Calculated properties

crystal; space group; system; method; result; experimental value
LiCaN; Pnma, no. 62; -; DFT-HSE06; κ_L along the highest-κ_L direction (BTE, HSE06, 300 K) 12.24 W/(m K); -
InGa₄N₅; I-4, no. 82; temperature: 300; DFT-HSE06; "κ_L along the highest-κ_L direction (BTE, HSE06, 300 K) 84.61 W/(m K); average isotopically pure lattice thermal conductivity at 300 K (BTE, HSE06) 93.88 W/(m K); four-phonon scattering fraction for heat-carrying phonons at 300 K (BTE, HSE06) 3.7 %; phonon mean free path at which the normalized cumulative κ_L reaches 0.5 (BTE with HSE06, T = 300 K) 321.9 nm; κ_ph(300 K) along a from HSE06 Boltzmann transport calculations 84.61 W/(m K); κ_ph,b (300 K, HSE06 BTE) 84.61 W/(m K)"; InGa4N5 (alloy, P63mc): thermal conductivity 4.7 W/(m K) (film, doped, 125 nm, along c, 295 K, time-domain thermoreflectance)
LiIrMo3O8; P63mc; temperature: 300; DFT-HSE06; "κ_L along the highest-κ_L direction (BTE, HSE06, 300 K) 31.52 W/(m K); average isotopically pure lattice thermal conductivity at 300 K (BTE, HSE06) 29.90 W/(m K); four-phonon scattering fraction for heat-carrying phonons at 300 K (BTE, HSE06) 1.4 %; phonon mean free path at which the normalized cumulative κ_L reaches 0.5 (BTE with HSE06, T = 300 K) 158.0 nm; κ_ph(300 K) along a from HSE06 Boltzmann transport calculations 31.52 W/(m K); κ_ph,b (300 K, HSE06 BTE) 31.52 W/(m K)"; -
KGa₃Al₂SnP₆; P3m1, no. 156; temperature: 300; DFT-HSE06; "κ_L along the highest-κ_L direction (BTE, HSE06, 300 K) 18.88 W/(m K); average isotopically pure lattice thermal conductivity at 300 K (BTE, HSE06) 13.95 W/(m K); four-phonon scattering fraction for heat-carrying phonons at 300 K (BTE, HSE06) 11.5 %; phonon mean free path at which the normalized cumulative κ_L reaches 0.5 (BTE with HSE06, T = 300 K) 51.0 nm; κ_ph(300 K) along a from HSE06 Boltzmann transport calculations 18.88 W/(m K); κ_ph,b (300 K, HSE06 BTE) 18.88 W/(m K)"; -
AsP; Cmc2₁, no. 36; temperature: 300; HSE06+D3; "κ_L along the highest-κ_L direction (BTE, HSE06, 300 K) 37.46 W/(m K); average isotopically pure lattice thermal conductivity at 300 K (BTE, HSE06) 19.01 W/(m K); four-phonon scattering fraction for heat-carrying phonons at 300 K (BTE, HSE06) 11.0 %; phonon mean free path at which the normalized cumulative κ_L reaches 0.5 (BTE with HSE06, T = 300 K) 50.0 nm; κ_ph(300 K) along a from HSE06 Boltzmann transport calculations 37.46 W/(m K); κ_ph,b (300 K, HSE06 BTE) 4.60 W/(m K)"; -
Lu₂MoO₆; C2/c, no. 15; temperature: 300; DFT-HSE06; "κ_L along the highest-κ_L direction (BTE, HSE06, 300 K) 2.86 W/(m K); average isotopically pure lattice thermal conductivity at 300 K (BTE, HSE06) 2.40 W/(m K); four-phonon scattering fraction for heat-carrying phonons at 300 K (BTE, HSE06) 7.0 %; phonon mean free path at which the normalized cumulative κ_L reaches 0.5 (BTE with HSE06, T = 300 K) 22.0 nm; κ_ph(300 K) along a from HSE06 Boltzmann transport calculations 2.26 W/(m K); κ_ph,b (300 K, HSE06 BTE) 2.10 W/(m K)"; -
CsCuPTeSe₂; P2₁/c, no. 14; -; DFT-HSE06; κ_L along the highest-κ_L direction (BTE, HSE06, 300 K) 0.53 W/(m K); -
BeB₄S₇; C2, no. 5; temperature: 300; DFT-HSE06; "κ_L along the highest-κ_L direction (BTE, HSE06, 300 K) 51.04 W/(m K); average isotopically pure lattice thermal conductivity at 300 K (BTE, HSE06) 47.76 W/(m K); four-phonon scattering fraction for heat-carrying phonons at 300 K (BTE, HSE06) 2.3 %; phonon mean free path at which the normalized cumulative κ_L reaches 0.5 (BTE with HSE06, T = 300 K) 193.3 nm; κ_ph(300 K) along a from HSE06 Boltzmann transport calculations 44.31 W/(m K); κ_ph,b (300 K, HSE06 BTE) 44.85 W/(m K)"; -
chalcopyrite copper aluminum sulfide; I-42d, no. 122; temperature: 300; DFT-HSE06; "κ_L along the highest-κ_L direction (BTE, HSE06, 300 K) 6.13 W/(m K); average isotopically pure lattice thermal conductivity at 300 K (BTE, HSE06) 6.10 W/(m K); four-phonon scattering fraction for heat-carrying phonons at 300 K (BTE, HSE06) 14.6 %; phonon mean free path at which the normalized cumulative κ_L reaches 0.5 (BTE with HSE06, T = 300 K) 200.9 nm; κ_ph(300 K) along a from HSE06 Boltzmann transport calculations 6.05 W/(m K); κ_ph,b (300 K, HSE06 BTE) 6.05 W/(m K)"; -